Within GGA-PBEsol, wurtzite ZnTe (P63mc) is found to have a C<sub>33</sub> of 101.1 GPa, a C<sub>44</sub> of 19.68 GPa, a VRH Poisson's ratio of 0.295, a polycrystalline longitudinal sound velocity of 3.784 km/s, a polycrystalline transverse sound velocity of 2.040 km/s and a θ<sub>D</sub> from elastic constants of 223.8 K. When ZnTe (F-43m) is measured, the Poisson's ratio is 0.31, the longitudinal speed of sound is 3.8 km/s (298 K) and the Debye temperature is 225 K (from low-temperature elastic constants, on a single crystal).